DFT results

Q: What does PBEsol give for NaInTe₂ [No. 140]?
A: The volume per atom is 30 Å³ per atom.
Measurements on NaInTe2 (I4/mcm) find a volume of 31.53 Å³/atom (diffraction).

Q: What does PBEsol give for SiGe [No. 12]?
A: The volume per atom is 21 Å³ per atom.

Q: What does PET-OMat-S (machine-learned potential) give for AlGa₃H₁₂ [No. 166]?
A: The volume per atom is 12 Å³ per atom.

Task: estimate the PET-OMAD-S+D3(BJ) (machine-learned potential) result for Sb₂STe₂ [No. 160].
Answer: volume per atom 27 Å³ per atom

Q: What does LDA give for SiGe₃O₈ [No. 156]?
A: The volume per atom is 20 Å³ per atom.

Q: What does PBE give for CaMgGe₄O₁₀ [No. 1]?
A: The volume per atom is 12 Å³ per atom.

Task: estimate the PET-OMat-S (machine-learned potential) result for tetragonal Ba-122 [No. 139].
Answer: volume per atom 20 Å³ per atom
Measurements on it find a volume of 20.43 Å³/atom (293 K, diffraction).

Task: estimate the MACE-MPA-0 (machine-learned potential) result for orthorhombic cadmium orthostannate.
Answer: volume per atom 13 Å³ per atom
Measurements on it find a volume of 12.51 Å³/atom (diffraction).